Calculated properties

When indium phosphide (InP) (P63/mmc, No. 194) (at 2 GPa) is calculated with GFN1-xTB (tight binding) (remark: without LO-TO splitting), the top optical phonon is 263 cm⁻¹. When InP (zinc blende (B3), F-43m) at ambient pressure is measured, the highest zone-centre phonon is 306.9 cm⁻¹ (confocal micro-Raman). We ran r²SCAN on Ga3PAsSb (C222) and found that its energy of formation is -0.36 eV per atom. We ran rev-vdW-DF2 on As2 In6 P1 Sb3 (C2/m, No. 12) and found that its density of states within about 0.4 eV of the Fermi level is 0.478 states/eV per atom. When C1 Hf2 N2 Zr1 (P3m1, No. 156) is calculated with r²SCAN, the energy of formation is -1.69 eV per atom. We ran HSE06 on CuNbO3 (C2/m) (+2% biaxial strain in the (001) plane) and found that its longest distance from Nb to its first shell of neighbours is 2.189 Å and its strain normal to the (001) plane is -0.757 %. When Au3 In1 (P63/mmc, No. 194) is calculated with HSE06 (remark: doubtful: it includes the strain energy of another functional's geometry), the energy of formation is -0.14 eV per atom. We ran N12 on Au3 Hf2 Mg1 (P4/mmm, No. 123) and found that its density of states within about 0.2 eV of the Fermi level is 0.773 states/eV per atom. When O2 Pb1 V1 (R-3m, No. 166) (+2% uniaxial strain along [11-20]) is calculated with r²SCAN, the largest spin moment on one atom is 1.577 μB. We ran WC on Al3 In4 P4 Sb3 (R3m, No. 160) and found that its calculated band gap is 0.00 eV. When calcium tungstate (CaWO4) (I41/a, No. 88) (+2.25% shear strain between [110] and [001]) is calculated with HSE06, the mean distance to the nearest neighbour is 1.888 Å, the shortest distance from W to its first shell of neighbours is 1.778 Å and the longest distance from W to its first shell of neighbours is 1.782 Å. We ran GGA-PBEsol on Br5 Mo1 O1 Rb2 (I4mm, No. 107) and found that its energy of formation is -1.44 eV per atom. We ran r2SCAN+rVV10 on O8 Pb1 S2 Sr1 (P-3m1, No. 164) and found that its energy of formation is -1.99 eV per atom.